First-principles data

r2SCAN+rVV10 predicts that orthorhombic Ag2BaAsS4 [I222] has a normalized volume derivative of the magnetic moment, (V/M)(dM/dV) of 0.45 and a bulk modulus B of 42.1 GPa. r2SCAN gives rhombohedral Fe9Mo2Hf [R-3m] a normalized volume derivative of the magnetic moment, (V/M)(dM/dV) of 0.95 and a bulk modulus B of 180 GPa. r2SCAN predicts that Fe6Al2C [P4/mmm] has a normalized volume derivative of the magnetic moment, (V/M)(dM/dV) of 0.95 and a bulk modulus B of 158 GPa. r2SCAN+rVV10 predicts that triclinic GaZn2F8 [P-1] has a normalized volume derivative of the magnetic moment, (V/M)(dM/dV) of 0.01 and a bulk modulus B of 36.8 GPa. r2SCAN gives orthorhombic Rh3MnNb2 [Cmmm] a normalized volume derivative of the magnetic moment, (V/M)(dM/dV) of 1.37 and a bulk modulus B of 204 GPa. r2SCAN+U gives hexagonal WFe2Ba3O9 [P63mc] a normalized volume derivative of the magnetic moment, (V/M)(dM/dV) of 0.03 and a bulk modulus B of 129 GPa. r2SCAN gives orthorhombic Rh3Mn2Si [Cmmm] a normalized volume derivative of the magnetic moment, (V/M)(dM/dV) of 0.32 and a bulk modulus B of 197 GPa. r2SCAN gives cubic GaZnRhCo [F-43m] a normalized volume derivative of the magnetic moment, (V/M)(dM/dV) of 1.96 and a bulk modulus B of 171 GPa. r2SCAN gives tetragonal ordered Mn3Ge0.5Si0.5 [P4/mmm] a normalized volume derivative of the magnetic moment, (V/M)(dM/dV) of 1.09 and a bulk modulus B of 138 GPa. r2SCAN gives cubic CoFe [Fd-3m] a normalized volume derivative of the magnetic moment, (V/M)(dM/dV) of 0.39 and a bulk modulus B of 201 GPa. In the lab, CoFe (Pm-3m) shows a bulk modulus of 188 GPa (300 K). r2SCAN gives hexagonal Fe3ScB2 [P6/mmm] a normalized volume derivative of the magnetic moment, (V/M)(dM/dV) of 1.35 and a bulk modulus B of 196 GPa. r2SCAN predicts that orthorhombic Y8Sr [Fmmm] has a normalized volume derivative of the magnetic moment, (V/M)(dM/dV) of 0.52 and a bulk modulus B of 34.4 GPa.